Calculated properties

Within GGA-PBEsol, TaN (P63/mmc, no. 194) is found to have a density of 15.28 g/cm³, a mean distance to the nearest neighbour of 2.220 Å, a lattice constant a of 2.890 Å, a lattice constant c of 5.861 Å and a shortest distance from Ta to another atom of 2.220 Å. Experiment gives TaN (P63/mmc) a = 3.048, c = 4.918 Å (diffraction). Experiment gives TaN (hexagonal) a density of 14.34 g/cm³ (X-ray). Within GGA-PBEsol, GeC7 (P-43m, no. 215) is found to have a density of 4.593 g/cm³, a mean distance to the nearest neighbour of 1.644 Å, a lattice constant a of 3.841 Å, a mean distance from Ge to its 4 nearest neighbours of 1.807 Å and a mean distance from C to its 4 nearest neighbours of 1.647 Å. rock-salt MgS (Fm-3m, no. 225) was studied in GGA-PBEsol, where its density equals 2.694 g/cm³, its mean distance to the nearest neighbour equals 2.590 Å, its lattice constant a equals 5.180 Å and its mean distance from the Mg site to its 6 nearest neighbours equals 2.590 Å. Measurements on MgS (Fm-3m) find a density of 2.68 g/cm³ (cubic, theoretical density) and a = 5.19 Å (cF8). Within GGA-PBEsol, BeTe (F-43m, no. 216) is found to have a density of 5.134 g/cm³, a mean distance to the nearest neighbour of 2.430 Å, a lattice constant a of 5.612 Å and a mean distance from the Be site to its 4 nearest neighbours of 2.430 Å. Experimentally, it has a density of 5.09 g/cm³ (zincblende, calculated density) and a = 5.61 Å (sphalerite). Within GGA-PBEsol, Mo2GeSi3 (P4mm, no. 99) is found to have a density of 7.071 g/cm³, a mean distance to the nearest neighbour of 2.594 Å, a lattice constant a of 3.216 Å, a lattice constant c of 7.917 Å and a mean distance from the Mo site to its 10 nearest neighbours of 2.627 Å. Ru5Pt (R32) was studied in GGA-PBEsol, where its density equals 14.28 g/cm³, its mean distance to the nearest neighbour equals 2.649 Å, its lattice constant a equals 4.683 Å, its lattice constant c equals 12.86 Å and its mean distance from the Pt site to its 12 nearest neighbours equals 2.680 Å. Ti3CN2 (I4/mmm, no. 139) was studied in GGA-PBEsol, where its density equals 5.359 g/cm³, its mean distance to the nearest neighbour equals 2.105 Å, its lattice constant a equals 2.988 Å, its lattice constant c equals 12.74 Å and its mean distance from the Ti site to its 6 nearest neighbours equals 2.117 Å. Within GGA-PBEsol, Zn4Te3O (P-43m, no. 215) is found to have a density of 5.945 g/cm³, a mean distance to the nearest neighbour of 2.277 Å, a lattice constant a of 5.692 Å, a mean distance from Te to its 4 nearest neighbours of 2.623 Å and a mean distance from O to its 4 nearest neighbours of 2.069 Å. RuTaNbC (P-6m2, no. 187) was studied in r²SCAN, where its density equals 11.66 g/cm³, its mean distance to the nearest neighbour equals 2.322 Å, its lattice constant a equals 3.065 Å, its lattice constant c equals 13.55 Å and its mean distance from the Ta site to its 3 nearest neighbours equals 2.173 Å. MgGeAs2 (P3m1, no. 156) was studied in r²SCAN, where its density equals 4.066 g/cm³, its mean distance to the nearest neighbour equals 2.443 Å, its lattice constant a equals 4.125 Å and its lattice constant c equals 6.839 Å. defect chalcopyrite Ga2ZnTe4 was studied in GGA-PBEsol, where its density equals 5.734 g/cm³, its mean distance to the nearest neighbour equals 2.635 Å, its lattice constant a equals 5.930 Å, its lattice constant c equals 11.78 Å and its mean distance from Ga to its 4 nearest neighbours equals 2.637 Å. Experiment gives Ga2ZnTe4 (I-4) a density of 5.67 g/cm³ (defect chalcopyrite, structure type marked uncertain) and a = 5.937, c = 11.87 Å (defect chalcopyrite, 298 K, structure uncertain). Within GGA-PBEsol, K8TeSe3 (Pm-3m, no. 221) is found to have a density of 2.426 g/cm³, a mean distance to the nearest neighbour of 3.335 Å, a lattice constant a of 7.740 Å, a mean distance from Te to its 8 nearest neighbours of 3.430 Å and a mean distance from Se to its 8 nearest neighbours of 3.326 Å. Within r²SCAN, In (I4/mmm, no. 139) is found to have a density of 7.232 g/cm³, a mean distance to the nearest neighbour of 3.305 Å and a mean distance from In to its 12 nearest neighbours of 3.344 Å. In experiments on it, the density is 7.3 g/cm³ (distorted fcc). Within GGA-PBEsol, rock-salt CaSe (Fm-3m) (-2% biaxial strain in the (001) plane) is found to have a density of 4.050 g/cm³, a mean distance to the nearest neighbour of 2.875 Å, a shortest distance from Se to its first shell of neighbours of 2.875 Å, a longest distance from Se to its first shell of neighbours of 2.953 Å and a strain normal to the (001) plane of 0.650 %. Experiment gives unstrained CaSe (Fm-3m) a density of 3.82 g/cm³. L12 Pd3Sc (Pm-3m, no. 221) was studied in GGA-PBEsol, where its density equals 9.875 g/cm³, its mean distance to the nearest neighbour equals 2.787 Å, its lattice constant a equals 3.942 Å and its mean distance from the Sc site to its 12 nearest neighbours equals 2.787 Å. In the lab, Pd3Sc (Pm-3m) shows a = 3.969 Å (diffraction). Within GGA-PBEsol, HfSnO4 (Cmmm, no. 65) is found to have a density of 8.084 g/cm³, a mean distance to the nearest neighbour of 2.075 Å, a lattice constant a of 6.780 Å, a lattice constant b of 6.835 Å, a lattice constant c of 3.202 Å and a mean distance from the Hf site to its 6 nearest neighbours of 2.079 Å. AuNb7 (Im-3m, no. 229) was studied in GGA-PBEsol, where its density equals 10.19 g/cm³, its mean distance to the nearest neighbour equals 2.819 Å, its lattice constant a equals 6.511 Å, its mean distance from Nb to its 8 nearest neighbours equals 2.819 Å and its mean distance from Au to its 8 nearest neighbours equals 2.819 Å. Within GGA-PBEsol, In2AlP2As (I-4m2, no. 119) is found to have a density of 4.457 g/cm³, a mean distance to the nearest neighbour of 2.484 Å, a lattice constant a of 4.105 Å, a lattice constant c of 17.40 Å and a mean distance from the In site to its 4 nearest neighbours of 2.571 Å. Within GGA-PBEsol, TiHfN2 (P4/nmm, no. 129) (2 + 2 superlattice) is found to have a density of 10.07 g/cm³, a mean distance to the nearest neighbour of 2.104 Å, a lattice constant a of 3.099 Å, a lattice constant c of 8.734 Å, a mean distance from Hf to its 6 nearest neighbours of 2.204 Å and a mean distance from Ti to its 6 nearest neighbours of 2.174 Å. Within GGA-PBEsol, Pb2CaP2 (P-3m1, no. 164) is found to have a density of 6.426 g/cm³, a mean distance to the nearest neighbour of 2.781 Å, a lattice constant a of 4.037 Å, a lattice constant c of 9.456 Å and a mean distance from the Pb site to its 7 nearest neighbours of 3.394 Å. SbB3N4 (P-43m) was studied in GGA-PBEsol, where its density equals 5.231 g/cm³, its mean distance to the nearest neighbour equals 1.728 Å, its lattice constant a equals 4.056 Å and its mean distance from the Sb site to its 4 nearest neighbours equals 2.029 Å. Within GGA-PBEsol, Al2GaAs3 (P3m1, no. 156) is found to have a density of 4.218 g/cm³, a mean distance to the nearest neighbour of 2.457 Å, a lattice constant a of 4.014 Å, a lattice constant c of 9.830 Å and a mean distance from the As site to its 4 nearest neighbours of 2.458 Å. GaBNP (P3m1, no. 156) was studied in GGA-PBEsol, where its density equals 4.452 g/cm³, its mean distance to the nearest neighbour equals 1.774 Å, its lattice constant a equals 3.179 Å, its lattice constant c equals 5.350 Å and its mean distance from the Ga site to its 3 nearest neighbours equals 1.963 Å. δ-AlLiO2 was studied in r²SCAN, where its density equals 3.544 g/cm³, its mean distance to the nearest neighbour equals 1.893 Å, its lattice constant a equals 3.862 Å, its lattice constant c equals 8.283 Å and its mean distance from the Al site to its 6 nearest neighbours equals 1.920 Å. Experimentally, it has a density of 3.51 g/cm³ (δ) and a = 3.887, c = 8.3 Å (powder, diffraction).